1. PdAl$_2$ intermetallic [P-62m]: MEAM (force field) (remark: without LO-TO splitting) highest Γ-point phonon frequency 344 1/cm
2. monoclinic gallium oxide, ε$_{biax}$ = +1.5% in the (010) plane: PET-OMAD-S (machine-learned potential) volume per atom 10.8 Å³ per atom [experiment: unstrained Ga2O3 (C2/m): volume = 10.44 Å³/atom (273 K, diffraction)]
3. CdHgZn3S3Te2 [Cm]: Stillinger-Weber (force field) S-wave velocity of the polycrystalline material 2.231 km/s, elastic-constant Debye temperature T$_D$ 255.0 K
4. yttrium cesium oxide YCsO$_2$ [P6$_3$/mmc]: DFT-r2SCAN (remark: doubtful: two programs disagree under PBEsol) computed smallest direct gap 1.912 eV